vdW-DF3-opt2 gives LiW₂N₄H₃ (P3m1) a volume of 9.4 Å³/atom. r2SCAN gives BaPdSb (P6̄m2) a volume of 30.2 Å³/atom. In the lab, BPO4 (P3121) shows a volume of 9.48 Å³/atom (diffraction). HSE06 predicts that boron phosphate (Cm) has a volume of 11.4 Å³/atom. As measured, TiSe (P63/mmc) has a volume of 17.06 Å³/atom (diffraction). r2SCAN gives NiAs-type titanium monoselenide a volume of 18.1 Å³/atom.